DFT results

When Pb2HfTiO6 (R3m) is calculated with PBEsol, the density is 9.335 g/cm³, the mean distance to the nearest neighbour is 2.061 Å, the lattice constant a is 5.680 Å, the lattice constant c is 14.07 Å and the mean distance from the Hf site to its 6 nearest neighbours is 2.074 Å.
We ran PBEsol on Nb$_4$ZrC$_2$N$_3$ (#160) and found that its density is 7.989 g/cm³, its mean distance to the nearest neighbour is 2.202 Å, its lattice constant a is 3.143 Å, its lattice constant c is 38.56 Å and its mean distance from the Zr site to its 6 nearest neighbours is 2.276 Å.
We ran PBE+D3(BJ) on HfTe2 (P-3m1) and found that its density is 8.408 g/cm³, its mean distance to the nearest neighbour is 2.870 Å, its lattice constant a is 3.883 Å, its lattice constant c is 6.561 Å and its mean distance from the Te site to its 3 nearest neighbours is 2.870 Å. As measured, it has a = 3.951, c = 6.658 Å.
When SnPbTe2 (P4/nmm) is calculated with PBEsol, the density is 7.462 g/cm³, the mean distance to the nearest neighbour is 3.152 Å, the lattice constant a is 4.501 Å, the lattice constant c is 12.77 Å and the mean distance from the Te site to its 6 nearest neighbours is 3.186 Å.
When NiY$_2$O$_4$ (#139) is calculated with PBEsol, the density is 5.989 g/cm³, the mean distance to the nearest neighbour is 2.075 Å, the lattice constant a is 3.783 Å, the lattice constant c is 11.64 Å and the mean distance from the Ni site to its 4 nearest neighbours is 1.891 Å.
When CrTa$_2$N$_3$ (#71) is calculated with PBE, the density is 12.30 g/cm³, the mean distance to the nearest neighbour is 2.129 Å, the lattice constant a is 3.077 Å, the lattice constant b is 4.327 Å, the lattice constant c is 9.246 Å and the mean distance from the Ta site to its 6 nearest neighbours is 2.205 Å.
When AlTiN$_2$ (#123) is calculated with PBEsol, the density is 4.789 g/cm³, the mean distance to the nearest neighbour is 2.062 Å, the lattice constant a is 2.916 Å, the lattice constant c is 4.193 Å and the mean distance from the Ti site to its 6 nearest neighbours is 2.074 Å.
We ran PBEsol on AgCuAl2S4 (I-4) and found that its density is 3.800 g/cm³, its mean distance to the nearest neighbour is 2.295 Å, its lattice constant a is 5.420 Å, its lattice constant c is 10.52 Å and its mean distance from the Al site to its 4 nearest neighbours is 2.268 Å.
We ran PBEsol on CuCo (#74) and found that its density is 9.281 g/cm³, its mean distance to the nearest neighbour is 2.485 Å, its lattice constant a is 5.001 Å, its lattice constant b is 6.963 Å and its lattice constant c is 5.035 Å.
When Rh2AgCu3 (Pm) is calculated with PBEsol, the density is 10.62 g/cm³, the mean distance to the nearest neighbour is 2.582 Å, the lattice constant a is 4.579 Å, the lattice constant b is 2.665 Å, the lattice constant c is 6.462 Å and the β of the conventional cell is 90.77 °.
We ran LDA on NbTiN$_2$ (#10) and found that its density is 7.196 g/cm³, its mean distance to the nearest neighbour is 2.108 Å, its lattice constant a is 5.263 Å, its lattice constant b is 3.007 Å, its lattice constant c is 7.384 Å and its β of the conventional cell is 90.50 °.
We ran PBE on BaCaMn2O6 (Fm-3m) (remark: not the ground state) and found that its density is 5.482 g/cm³, its mean distance to the nearest neighbour is 2.096 Å, its lattice constant a is 7.744 Å and its mean distance from the Mn site to its 6 nearest neighbours is 1.936 Å.